Computed values

Q: What does GGA-PBE give for BaMn2P2 (I4/mmm)?
A: The unit-cell edge length a is 3.946 angstrom and the lattice constant c is 12.840 angstrom.
Experiment gives it a = 4.038, c = 13.065 Å (ThCr2Si2-type tetragonal, 300 K, powder XRD).

Task: estimate the MS2 result for V5Ge3 (I4/mcm).
Answer: unit-cell edge length a 9.524 angstrom and lattice constant c 4.784 angstrom
As measured, it has a = 9.566, c = 4.841 Å (polycrystal, powder X-ray diffraction).

Q: What does revPBE give for BaSm2Ti4O12 (Pm)?
A: The unit-cell edge length a is 12.384 angstrom, the lattice constant b is 7.698 angstrom, the lattice constant c is 23.228 angstrom and the β is 91.03 deg.

Q: What does optB88-vdW give for Na2Zn3(SeO3)4 (C2/c)?
A: The unit-cell edge length a is 12.143 angstrom, the lattice constant b is 6.700 angstrom, the lattice constant c is 14.783 angstrom and the β is 90.62 deg.

Q: What does r²SCAN give for IrSn2 (Fm-3m)?
A: The unit-cell edge length a is 6.367 angstrom.
Experimentally, it has a = 6.34 Å (fluorite, 298 K).

Task: estimate the B3LYP result for La2O2(SO4) (C2/c).
Answer: unit-cell edge length a 14.537 angstrom, lattice constant b 4.335 angstrom, lattice constant c 8.482 angstrom and β 107.16 deg
As measured, La2O2(SO4) (C2/c) has a = 14.362, b = 4.288, c = 8.391 Å (single crystal, single-crystal diffraction, on the paper's own axes).

Task: estimate the HSE06+D3 result for AlB2-type erbium disilicide.
Answer: unit-cell edge length a 3.984 angstrom and lattice constant c 3.816 angstrom
Measurements on ErSi2 (P6/mmm) find a = 3.799, c = 4.089 Å (AlB2 type).

Task: estimate the LDA result for PbCu2O2 (C2/c).
Answer: unit-cell edge length a 7.955 angstrom, lattice constant b 8.052 angstrom, lattice constant c 5.990 angstrom and β 133.35 deg
In experiments on it, a = 8.223, b = 8.289, c = 6.015 Å (diffraction, on the paper's own axes).

Task: estimate the LAK result for Tl2Hg3S4 (C2/c).
Answer: unit-cell edge length a 12.153 angstrom, lattice constant b 6.853 angstrom, lattice constant c 13.940 angstrom and β 111.52 deg

Task: estimate the r²SCANh result for monoclinic germanium monophosphide (C2/m).
Answer: unit-cell edge length a 16.476 angstrom, lattice constant b 3.620 angstrom, lattice constant c 9.662 angstrom and β 107.51 deg
As measured, it has a = 15.195, b = 3.634, c = 9.194 Å (single crystal, single-crystal X-ray diffraction, on the paper's own axes).

Task: estimate the RPBE result for zinc blende beryllium selenide (F-43m).
Answer: unit-cell edge length a 5.223 angstrom
As measured, it has a = 5.139 Å (sphalerite, 298 K).

Task: estimate the optB86b-vdW result for Nb2AlC MAX phase.
Answer: unit-cell edge length a 3.105 angstrom and lattice constant c 13.903 angstrom
Experiment gives it a = 3.107, c = 13.888 Å (X-ray diffraction).

Q: What does B3LYP give for RbTbSe2 (R-3m)?
A: The unit-cell edge length a is 4.307 angstrom and the lattice constant c is 24.125 angstrom.
When it is measured, a = 4.22, c = 23.631 Å (153 K, X-ray diffraction).

Q: What does r²SCAN+D4 give for B1 niobium(IV) carbide?
A: The unit-cell edge length a is 4.473 angstrom.
In the lab, NbC (Fm-3m) shows a = 4.469 Å (NaCl type, 293 K).

Task: estimate the rVV10 result for cubic Laves phase lanthanum dialuminide (Fd-3m).
Answer: unit-cell edge length a 8.153 angstrom
Measurements on it find a = 8.16 Å (C15 (Cu2Mg type)).

Task: estimate the rev-vdW-DF2 result for chalcopyrite-type ZGP.
Answer: unit-cell edge length a 5.472 angstrom and lattice constant c 10.786 angstrom
When ZnGeP2 (I-42d) is measured, a = 5.465, c = 10.771 Å (chalcopyrite, 298 K).